When MnP-type RuP is calculated with r²SCAN, the volume is 13.5 Å^3/atom.
When Zn2In3MnS8 [R-3m, no. 166] is calculated with GGA-PBEsol, the volume is 20.3 Å^3/atom.
When TaMoNiAl [F-43m] (-0.75% uniaxial strain along [001]) is calculated with EAM (force field), the volume is 15.7 Å^3/atom.
We ran GGA-PBEsol on Cu2HfS2Se [C2/m, no. 12] and found that its volume is 19.3 Å^3/atom.
We ran HSE on NbRuFeIn [F-43m, no. 216] and found that its volume is 15.0 Å^3/atom.
When Ti2Ru2CoCuAl2 [P-4m2, no. 115] (P-4m2 order with 100% unlike pairs) is calculated with GGA-PBEsol, the volume is 13.2 Å^3/atom.
When Fe6C3N2 [R-3m, no. 166] (at 2 GPa) is calculated with PET-OMat-S (machine-learned potential), the volume is 9.3 Å^3/atom.
When Ba2Al2O5 [P4/mmm, no. 123] (at 20 GPa) is calculated with rigid-ion Morse (force field), the volume is 11.8 Å^3/atom.
We ran GFN1-xTB (tight binding) on Sn3Ge2Si7 [Cm] (+2.4% uniaxial strain along [001]) and found that its volume is 24.3 Å^3/atom.
When CTe2 [Pnma, no. 62] is calculated with PET-MAD-S 1.6+D3(BJ) (machine-learned potential), the volume is 33.5 Å^3/atom.
When MnP-type WP [Pnma] (+0.75% uniaxial strain along [010]) is calculated with GGA-PBEsol, the volume is 14.4 Å^3/atom. Measurements on unstrained WP (Pnma) find a volume of 14.39 Å³/atom (diffraction).
We ran rVV10 on C14H14N4O4 [P-1, no. 2] (at 0.5 GPa) and found that its volume is 8.9 Å^3/atom. Measurements on C14H14N4O4 (P-1) at ambient pressure find a volume of 9.93 Å³/atom (298 K, diffraction).